Simulation summary

Compound; Symmetry; Case; Method; Remark; Result; experiment
Mg2RhAl2In; C2/m; -; HSE06 hybrid DFT; -; formation energy from the elements -0.40 eV/atom; -
tetragonal SnMnCa; P4/nmm, no. 129; -; v2-sregTM; not the ground state; total magnetic moment per atom 1.40 μB/atom; -
orthorhombic Al2La2Ca; Cmmm, no. 65; -; DFT (PBEsol); -; cell volume per atom 30.8 Å³/atom; -
tetragonal ZnCu3W2; P4/mmm, no. 123; -; MVS; -; density of states within about 0.2 eV of the Fermi energy 0.434 states/eV per atom; -
rhombohedral ordered Cd0.25Zn0.75Se; R3m, no. 160; -; r²SCAN+D3(BJ); -; cell volume per atom 23.8 Å³/atom; -
trigonal PtTi3Se8; P-3m1, no. 164; -; BEEF-vdW; doubtful: it relaxed to a cell whose proportions differ from the given one's by over 8%; density of states within about 0.4 eV of the Fermi energy 0.373 states/eV per atom; -
hexagonal CaSrNBr; P63mc, no. 186; -; DFT-LDA; doubtful; directionally averaged hole effective mass (harmonic mean) 2.723 m_e; -
rhombohedral ordered Mg0.4Cd0.6S; R3m, no. 160; -0.75% biaxial strain in the (0001) plane; r2SCAN meta-GGA; -; (0001) out-of-plane strain 0.639 %; -
SrMgAl4; P6/mmm; -2% uniaxial strain along [11-20]; HISS; -; cell volume per atom 22.2 Å³/atom; -
triclinic SbI3Br2Cl6; P-1, no. 2; -; HSE06+D3(BJ); -; cell volume per atom 32.1 Å³/atom; -
monoclinic AgLiO2; C2/m, no. 12; -; WC; -; calculated band-gap energy 0.67 eV; -
rhombohedral NbHf3N3; R3m, no. 160; -; r²SCAN+D3(BJ)-ATM; -; density of states within about 0.2 eV of the Fermi energy 0.380 states/eV per atom; -
orthorhombic ordered Ga0.4Al0.6As0.6Sb0.4; Imm2, no. 44; -; r2SCAN meta-GGA; -; cell volume per atom 25.3 Å³/atom; -
monoclinic ordered Na0.5Li1.5BF5; C2/m, no. 12; -0.5% biaxial strain in the (001) plane; HSE06 hybrid DFT; -; (001) out-of-plane strain 0.333 %; -
Ba3Hf2TiP6; C2/m; -; DFT (PBEsol); -; "polycrystalline longitudinal sound velocity 4.713 km/s; transverse sound velocity v_t of the polycrystalline aggregate 2.667 km/s; Debye temperature from elastic constants 310.7 K"; -
orthorhombic PtV3N; Pmmm, no. 47; -; MACE-MPA-0 (machine-learned potential); -; bulk modulus B_0 194 GPa; -
rhombohedral AlBi3S6; R3m, no. 160; on the lattice of Bi3AlSe6; HSE06+D3(BJ); -; calculated band-gap energy 1.65 eV; -
tetragonal SnCu2BeTe4; I-42m, no. 121; -; HSE06 hybrid DFT; -; formation energy from the elements -0.31 eV/atom; -
Y2AlInO6; Cm; -3% biaxial strain in the (100) plane; HSE06 hybrid DFT; -; "calculated minimum vertical band gap 4.621 eV; strain energy 21.43 meV per atom; average of the two in-plane principal stresses (tension taken as positive) -9.238 GPa"; -
tetragonal Al2VNb5; I4/mmm, no. 139; -; TM; -; formation energy from the elements -0.15 eV/atom; -
rhombohedral MoV2P3; R32, no. 155; -; vdW-DF-cx; -; calculated band-gap energy 0.00 eV; -
triclinic Zn2HgBeMg2Te4S2; P1, no. 1; -; HSE06 hybrid DFT; doubtful: it includes the strain energy of another functional's geometry; excess enthalpy over a mechanical mixture of C2 Mg2BeHgZn2Te6 and C2 Mg2BeHgZn2S6 13.96 meV per atom; -
tetragonal In2La4Ca2SO; I4/mmm, no. 139; -; HISS; -; calculated band-gap energy 0.00 eV; -
Na2TaBiO6; R3; -1.6% biaxial strain in the (0001) plane; DD-r²SCANH; -; calculated band-gap energy 3.50 eV; -
rhombohedral AlCuF6; R-3, no. 148; -; r²SCAN+D3(BJ)-ATM; doubtful; directionally averaged hole effective mass (harmonic mean) 3.494 m_e; -
B20 GaPd; -; -; DFT (PBEsol); -; "lattice parameter a 4.880 Å; theoretical density 10.07 g/cc; mean NN distance 2.531 Å"; a = 4.89 Å (powder X-ray diffraction)
GeSbSe3; R-3; +1% uniaxial strain along [1-100], other dimensions held; PET-OMat-S+D3(BJ) (machine-learned potential); -; "strain energy 0.562 meV per atom; uniaxial stress (+ tensile, − compressive) 0.626 GPa"; -
trigonal Mg2Pd2Sc; P-3m1, no. 164; on the lattice of ScPd2In2; DFT-LDA; -; density of states within about 0.2 eV of the Fermi energy 0.566 states/eV per atom; -
Ca2Ge3; C2/m; -; DFT (PBEsol); -; lowest optical-branch frequency at the BZ center (negative for an imaginary mode) -74.64 1/cm; -
tetragonal ordered Ta0.5Nb2.5Si; P-4m2, no. 115; -; AM05; -; formation energy from the elements -0.43 eV/atom; -
monoclinic HfAg2Br4Cl2; C2/m, no. 12; -; DFT-LDA; -; cell volume per atom 25.3 Å³/atom; -
rhombohedral NiB4; R-3m, no. 166; -; HSE06 hybrid DFT; -; bulk modulus B_0 264 GPa; -